compound, space group, case, functional, result, expt.
CoPtAl2, Fm-3m, -, optB88-vdW, stiffness matrix element C12 146.7 GPa; stiffness matrix element C44 96.77 GPa; largest local magnetic moment (spin contribution) 0.948 Bohr magnetons; Voigt-Reuss-Hill Poisson ratio ν_VRH 0.324; vL (polycrystal) 5.293 km s⁻¹; S-wave velocity of the polycrystalline material 2.703 km s⁻¹, -
In, Im-3m, -, r2SCAN+D3(BJ), volume per atom 26.0 Å³ per atom, In (I4/mmm): volume 26.02 Å³/atom (diffraction)
trigonal S₂Sc₂Se, P-3m1, -, PBE+D3(BJ), hole effective mass (harmonic mean over directions) 1.172 m₀; Hill shear modulus 4.91 GPa; Hill-averaged Young's modulus 13.91 GPa; stiffness matrix element C11 52.64 GPa; stiffness matrix element C12 29.05 GPa, -
monoclinic Ge₄NiPd₂Pt, Pm, uniaxial [100] strain of -0.5%, DFT-PBE, lattice parameter a 5.656 Å; lattice constant b 3.644 Å; length of lattice vector c 6.201 Å; density 9.836 g/cm³; nearest-neighbor distance averaged over all atoms 2.468 Å; min. Pt–1NN distance 2.487 Å, -
tetragonal Ba₂O₆ScTa, P4/mmm, -, DFT-PBEsol, volume per atom 13.8 Å³ per atom, -
trigonal HfMoSe₃Te, P3m1, "+3% (0001) biaxial strain, out-of-plane dimension fixed", DFT (LDA), electronic density of states near the Fermi level (within about 0.2 eV) 0.334 states/eV per atom, -
orthorhombic Co₃La₂, Cmce, uniaxial [100] strain of +1%, DFT-PBE, longest Co–neighbour distance in the first coordination sphere 2.452 Å; average transverse strain -0.473 %, -
monoclinic Al₂As₃In₂N, Pm, uniaxial [100] strain of +2.4%, SCAN, electronic density of states near the Fermi level (within about 0.2 eV) 0.072 states/eV per atom, -